As measured, Al2Au (Fm-3m) has a = 6 Å (face-centred cubic) and a density of 7.5 g/cm³ (C1). At the PBEsol level, purple plague (Al₂Au) (No. 225) shows a lattice constant a of 6.003 Å, a density of 7.704 g/cm³ and a mean distance to the nearest neighbour of 2.599 Å.
At the r²SCAN level, CdInMg₆ (No. 187) shows a volume of 22 Å³ per atom.
Measurements on RbBr (Fm-3m) find a highest zone-centre phonon of 88 cm⁻¹ (film, far-infrared transmission). According to rSCAN, rock-salt RbBr (Fm-3m) (at 4.5 GPa) (remark: without LO-TO splitting) has a highest zone-center phonon frequency of 133 cm⁻¹.
When Sn (Fd-3m) at ambient pressure is measured, the volume is 34.19 Å³/atom (diffraction). At the GFN1-xTB (tight binding) level, α-Sn (pressure: 6 GPa) shows a volume of 32 Å³ per atom.
According to PET-OMat-S (machine-learned potential), CSiTaW (No. 25) has a bulk modulus of 224 GPa.
At the r²SCAN level, B2 RhAl (Pm-3m) (at 6 GPa) shows a density of states within about 0.2 eV of the Fermi level of 0.233 states/eV per atom and a mean Fermi velocity of 5.697 10⁵ m/s.
According to HSE06, Na2Te (Fm-3m) (at 6 GPa) has a calculated band gap of 3.5 eV.
According to r²SCAN, CuIr₃ (No. 221) has a density of states within about 0.4 eV of the Fermi level of 1.305 states/eV per atom and an energy of mixing from Ir and Cu in the Fm-3m structure of 205.2 meV/atom.
At the PBEsol level, α-Zr shows a density of states within about 0.2 eV of the Fermi level of 1.014 states/eV per atom, a mean Fermi velocity of 2.938 10⁵ m/s, a Drude plasma energy (mean over directions) of 4.147 eV, a Drude plasma energy (in the basal plane) of 3.959 eV, a Drude plasma energy (along c) of 4.499 eV and a resistivity times mean free path, ρλ (mean over directions) of 12.49 10⁻¹⁶ Ω m².
Experimentally, BaO (Fm-3m) has a bulk modulus of 68.5 GPa. At the PBEsol level, rocksalt BaO (No. 225) shows a bulk modulus of 78 GPa.
Experimentally, ClCu (F-43m) has a volume of 19.90 Å³/atom (diffraction). At the PBE level, zincblende ClCu shows a volume of 20 Å³ per atom.
At the LDA level, O3-NaO₂Rh (No. 166) (remark: without LO-TO splitting) shows a highest zone-center phonon frequency of 544 cm⁻¹.